Computed values

In the lab, Ni3Mo (Pmmn) shows a volume of 11.90 Å³/atom (diffraction).
Task: estimate the PET-OMat-S (machine-learned potential) result for D0a Ni$_{3}$Mo.
Answer: volume 12 Å³ per atom

Task: estimate the PET-OMAD-S (machine-learned potential) result for ordered Si$_{0.5}$Sn$_{0.125}$Ge$_{0.375}$ in Pm$\bar{3}$m.
Answer: volume 19 Å³ per atom

Q: What does PET-OMat-S (machine-learned potential) give for LiS in P6$_{3}$/mmc?
A: The volume is 16 Å³ per atom.

Q: What does PW91 give for Si$_{4}$Ge$_{3}$C in P$\bar{4}$3m?
A: The volume is 19 Å³ per atom.

Q: What does SevenNet-0 (machine-learned potential) give for Sr$_{5}$P$_{3}$O$_{12}$ in P$\bar{1}$?
A: The volume is 13 Å³ per atom.

Experimentally, PbCsBr3 (Pm-3m) has a volume of 40.45 Å³/atom (diffraction).
Task: estimate the PET-MAD-S 1.6+D3(BJ) (machine-learned potential) result for cubic PbCsBr$_{3}$.
Answer: volume 41 Å³ per atom

Q: What does DFT (PBE) give for Ge$_{3}$Sn$_{2}$SiN$_{8}$ in R$\bar{3}$m?
A: The volume is 11 Å³ per atom.

Q: What does DFT (PBE) give for CoCr in P4/mmm?
A: The volume is 11 Å³ per atom.